Calculated properties

formula	space group	system	method	remark	result	lab value
AuSnBi2	P4/nmm	Mn substituting for Bi (5-fold site), 1 in 16	r²SCAN	-	lattice constant a 3.983 Å; lattice constant c 14.51 Å; mean distance from the doped site to its 5 nearest neighbours 2.909 Å; change in volume per atom -1.307 %	-
chalcopyrite AgAlSe2	-	Pd at the Ag position (Pd_Ag), 1 in 10	r²SCAN	-	substitution energy 0.8 eV	-
hexagonal ordered Ta1.5Nb0.5CN	P-6m2	-	GGA-PBEsol	-	formation energy -0.8 eV per atom	-
cubic Tl2GeF6(110) surface	Fm-3m	12.0 Å film	HSE	-	calculated smallest direct gap 6.023 eV	-
α-lithium iridate	-	bismuth substituting for iridium, substituted fraction x = 1/6	HSE	-	calculated widest gap near the Fermi level 1.591 eV; calculated gap between filled and empty levels 1.048 eV	undoped Li2IrO3 (C2/m): band gap 0.34 eV (optical conductivity onset)
orthorhombic intermetallic Ca2IrPtSn4	Amm2	-	r²SCAN+SOC	-	density of states within about 0.4 eV of the Fermi level 0.322 states/eV per atom	-
In4Cu4BiSb3	P-43m	-	r²SCAN	-	volume 23 Å³ per atom	-
trigonal intermetallic Fe2Ni7	P-31m	-	r²SCAN	-	lattice constant a 4.309 Å; lattice constant c 6.053 Å; density 8.914 g/cm³; mean distance to the nearest neighbour 2.467 Å; shortest distance between two atoms 2.466 Å	-
monoclinic cadmium tin zinc oxide (CdSnZnO3)	P21/m	Ga at the Zn position (Ga_Zn), 1 in 4	rVV10	-	substitution energy -0.5 eV	-
rhombohedral Al8C3N4	R-3m	Ta at the Al position (Ta_Al) (next to 3 C), 1 in 24	r²SCAN+SOC	-	density of states within about 0.4 eV of the Fermi level 0.109 states/eV per atom	-
tetragonal intermetallic Mg4AlSn(101) surface	P4/mmm	15.4 Å film	GGA-PBEsol	-	surface energy 0.6 J/m²	-
CsRbCd2P2	P-3m1	neutral Rb vacancy, 24-atom cell, from the pure elements	PBEsol+D3	doubtful: it includes the strain energy of another functional's geometry	formation energy 2.7 eV	-